Calculated properties

Crystal  Symmetry  System  Theory  Remark  Result  measured
hexagonal WSSe  P6̄m2  -  GW (G₀W₀@PBE)  doubtful  calculated minimum direct energy gap 1.451 eV  WSSe (alloy, P63/mmc): optical gap 1.77 eV (1 layer, micro-photoluminescence peak)
Ti2SiGeN4O2  P1  -0.5% biaxial strain in the (001) plane  PBEsol  -  unit-cell parameter a 5.138 Å; cell parameter along the b axis 5.639 Å; lattice parameter c 5.706 Å; volumetric mass density 3.209 g/cm3; average nearest-neighbor distance ⟨dNN⟩ 1.754 Å; shortest Si nearest-neighbour distance 1.648 Å  -
CsCl-type CdAg  -  -  SevenNet-0 (machine-learned potential)  -  V/N 19.7 Å^3/atom  volume 18.46 Å³/atom (diffraction)
monoclinic In₂GaAlSe₆  Cm  -  PBEsol  -  directionally averaged hole effective mass (harmonic mean) 0.573 m0  -
trigonal CdHgSSe  P3m1  -  MACE-MPA-0 (machine-learned potential)  -  lowest ω_opt(Γ) (< 0 if imaginary) 30.72 cm⁻¹  -
Pb4Cd4S7Se  Cm  +1.2% uniaxial strain along [001]  PET-MAD-S 1.6 (machine-learned potential)  -  V/N 29.2 Å^3/atom  -
rhombohedral RbLaS₂  R3̄m  uniaxially strained by -0.8% along [0001]  PBE  -  directionally averaged hole effective mass (harmonic mean) 0.773 m0  -
rhombohedral AuAgSn  R3m  -  r2SCAN  doubtful  mean Fermi speed 9.438 10⁵ m/s  -
tetragonal ordered MgS₀.₅Se₀.₅  P4̄m2  -  PBEsol  -  V/N 24.3 Å^3/atom  -
hexagonal NbCo  P6̄m2  -  LDA (VWN)  -  D(E) averaged from about 0.2 eV below to about 0.2 eV above EF 1.339 states/eV per atom; mean Fermi speed 3.184 10⁵ m/s; spin polarization near the Fermi level -6.83 %; maximum spin magnetic moment on a single atom 0.569 μ_B  -
Mg5Cd3S8  P-4  -  WC  -  V/N 23.7 Å^3/atom  -
monoclinic As₂Sb₂Se₃Te₃  C2/m  -  MACE-MPA-0 (machine-learned potential)  without LO-TO splitting  ω_max(Γ) 202 cm⁻¹  -
AlB3N4  Imm2  at 4.5 GPa  GFN1-xTB (tight binding)  -  V/N 9.6 Å^3/atom  -
trigonal TiSi₃C₄  P3m1  uniaxially strained by -1.5% along [112̄0]  GFN1-xTB (tight binding)  -  electron effective mass m* 1.43 m0  -
orthorhombic VS₂  Pnnm  -  PBE  -  net magnetic moment μ 0.05 μ_B/atom  -
stannite Cu₂ZnGeSe₄  I4̄2m  at 4 GPa  r2SCAN  -  unit-cell parameter a 5.483 Å; lattice parameter c 11.01 Å; volumetric mass density 5.832 g/cm3; average nearest-neighbor distance ⟨dNN⟩ 2.364 Å  Cu2ZnGeSe4 (I-42m) at ambient pressure: a = 5.606 Å (reported as stannite, Cu/Zn disorder likely, X-ray diffraction); Cu2ZnGeSe4 (stannite, I-42m) at ambient pressure: density 5.52 g/cm³ (X-ray)